DFT results

Task: estimate the r2SCAN+U result for MgFe2Sb2O9 (Pnma).
Answer: calculated least direct gap 2.25 eV and calculated band gap with spin-orbit coupling 2.12 eV

Task: estimate the HSE06 result for MgGa2GeN4 (Pmn21).
Answer: calculated least direct gap 3.63 eV

Q: What does HSE06 give for CrGeS3 (R-3)?
A: The calculated least direct gap is 2.51 eV.

Task: estimate the HSE06 result for the barium lanthanum oxide BaLa2O4 (Pnma).
Answer: calculated least direct gap 4.59 eV

Task: estimate the HSE06+D3 result for the strontium tin oxide SrSnO2 (Pmmn).
Answer: calculated least direct gap 1.89 eV, calculated band gap with spin-orbit coupling 1.78 eV, density 4.97 g/cm³ and energy above competing phases 215 meV/atom

When SrBi2Nb2O9 (Cmc21) is measured, the band gap is 3.43 eV (powder, UV-visible absorption edge) and the density is 7.275 g/cm³ (from XRD lattice parameters).
Q: What does HSE06 give for SrBi2Nb2O9 (Cmc21)?
A: The calculated least direct gap is 3.77 eV, the density is 7.09 g/cm³ and the energy above competing phases is -12 meV/atom.

Task: estimate the HSE06 result for Rb3PS4 (Pnma).
Answer: calculated least direct gap 4.08 eV and calculated band gap with spin-orbit coupling 4.07 eV

Q: What does HSE06+D3 give for Zn4(P2S6)3 (C2/m)?
A: The calculated least direct gap is 2.82 eV, the density is 2.82 g/cm³ and the energy above competing phases is -4 meV/atom.

Task: estimate the HSE06 result for Mg2Zn3SeS4 (I-4m2).
Answer: calculated least direct gap 3.58 eV and calculated band gap with spin-orbit coupling 3.51 eV

Q: What does HSE06 give for calcite CaCO3 (R-3c)?
A: The calculated least direct gap is 7.33 eV.

As measured, BaSn(PO4)2 (C2/m) has an optical gap of 3.65 eV (UV absorption edge, UV-Vis absorption).
Task: estimate the HSE06 result for alpha-BaSn(PO4)2.
Answer: calculated least direct gap 6.10 eV

Task: estimate the HSE06 result for the bismuth gold oxide BiAuO2 (P21/m).
Answer: calculated least direct gap 2.67 eV, calculated band gap with spin-orbit coupling 1.74 eV, density 10.18 g/cm³ and energy above competing phases 26 meV/atom

Q: What does HSE06 give for Ga4SnSb2S (I-42m)?
A: The calculated least direct gap is 0.74 eV and the calculated band gap with spin-orbit coupling is 0.65 eV.

Q: What does HSE06 give for the barium zinc oxide Ba3ZnO4 (Pnma)?
A: The calculated least direct gap is 4.36 eV, the calculated band gap with spin-orbit coupling is 4.36 eV, the density is 6.27 g/cm³ and the energy above competing phases is 96 meV/atom.

In the lab, Cs2Zn3S4 (Ibam) shows a density of 4.22 g/cm³ (Cs2Mn3S4 type, directly measured density).
Task: estimate the HSE06 result for the cesium zinc sulfide Cs2Zn3S4 (Ibam).
Answer: calculated least direct gap 3.89 eV, calculated band gap with spin-orbit coupling 3.86 eV, density 4.15 g/cm³ and energy above competing phases -31 meV/atom

Q: What does HSE06 give for the silver mercury indium telluride Ag3Hg2In3Te8 (P-4)?
A: The calculated least direct gap is 0.65 eV and the calculated band gap with spin-orbit coupling is 0.40 eV.

Q: What does HSE06+D3 give for ordered Cd0.5Zn0.5Te0.25Se0.75 (C2)?
A: The calculated least direct gap is 1.85 eV, the calculated band gap with spin-orbit coupling is 1.68 eV, the density is 5.73 g/cm³ and the energy above competing phases is 23 meV/atom.

Task: estimate the HSE06 result for HeSr3Al2O6 (I4/mmm).
Answer: calculated least direct gap 6.05 eV and calculated band gap with spin-orbit coupling 5.16 eV

Q: What does HSE06 give for Ag3BiSe3 (P-31m)?
A: The calculated least direct gap is 0.98 eV and the calculated band gap with spin-orbit coupling is 0.53 eV.

Q: What does HSE06 give for Ba2SeS (R-3m)?
A: The calculated least direct gap is 3.10 eV.

Task: estimate the HSE06 result for Bi6SeO12 (R-3).
Answer: calculated least direct gap 3.19 eV

Q: What does HSE06 give for MnInAlSe4 (I-4)?
A: The calculated least direct gap is 2.55 eV.

Q: What does HSE06 give for Ag3SbSe3 (R3c)?
A: The calculated least direct gap is 1.73 eV.

Task: estimate the HSE06 result for the scandium titanium oxide Sc4Ti3O12 (P-1).
Answer: calculated least direct gap 4.53 eV

Q: What does HSE06 give for ordered Rb1.5Na0.5WO4 (P-3m1)?
A: The calculated least direct gap is 6.64 eV.

Task: estimate the HSE06 result for LaAsO3 (P21/c).
Answer: calculated least direct gap 4.93 eV

Q: What does B3LYP give for Pb7Ti16O46(CO2) (C2/m)?
A: The calculated least direct gap is 2.69 eV, the calculated band gap with spin-orbit coupling is 2.58 eV, the density is 5.56 g/cm³ and the energy above competing phases is 97 meV/atom.

Q: What does r²SCAN give for MgIn2GeN4 (I-42m)?
A: The calculated least direct gap is 1.23 eV.

Task: estimate the r²SCAN result for the palladium sulfide Pd2S3 (Pmmn).
Answer: calculated least direct gap 0.71 eV

Task: estimate the HSE06 result for HfGeO4 (I41/amd).
Answer: calculated least direct gap 6.26 eV and calculated band gap with spin-orbit coupling 6.26 eV

Task: estimate the HSE06 result for Ag2InAlSe4 (I-4).
Answer: calculated least direct gap 1.61 eV

In the lab, MnGeN2 (Pna21) shows a density of 5.388 g/cm³ (MgGeN2 type, orthorhombic, calculated from unit cell).
Q: What does r2SCANh give for MnGeN2 (Pna21)?
A: The calculated least direct gap is 2.99 eV, the density is 5.45 g/cm³ and the energy above competing phases is -117 meV/atom.